{"compound": "C8H8N2O2", "space_group": "C2/c, monoclinic", "experiment": "a = 10.186, b = 11.051, c = 7.654 Å (133 K, on the paper's own axes)", "method": "r²SCAN+D3(BJ)", "unit-cell edge length c [Å]": 7.584, "D_calc [g cm⁻³]": 1.522, "nearest-neighbor distance averaged over all atoms [Å]": 1.117, "lattice parameter β (conventional cell) [°]": 119.3, "min. C–1NN distance [Å]": 1.081, "longest C bond length in the first coordination shell [Å]": 1.452}
{"compound": "Co4Ag3", "space_group": "R-3m", "system": "-1.5% uniaxial strain along [11-20]", "method": "DFT-r2SCAN", "unit-cell edge length c [Å]": 46.42, "D_calc [g cm⁻³]": 9.742, "nearest-neighbor distance averaged over all atoms [Å]": 2.495, "min. Ag–1NN distance [Å]": 2.639, "longest Ag bond length in the first coordination shell [Å]": 2.977, "mean transverse strain ε_trans [%]": 0.494}